DFT results

gamma-tantalum oxynitride / r2SCAN / volume: 13.5 Å³ per atom [lab value: volume 13.51 Å³/atom (diffraction)]
monoclinic rubidium silver chloride RbAgCl4 [C2/c] / full matrix elements in PBEsol, on HSE06's bands / electron mobility from full matrix elements: 0.2 cm²/(V s)
CsCl-type LiMg / r2SCAN, with independent particles / film's extinction coefficient k at 365 nm: 2.85 / film's refractive index n at 365 nm: 0.65
Ni2AlP [P21/c] / r2SCAN / density: 5.97 g/cm³ / energy above competing phases: 48 meV/atom / cohesive energy: 4.63 eV/atom / states at Fermi level: 0.28 per eV per atom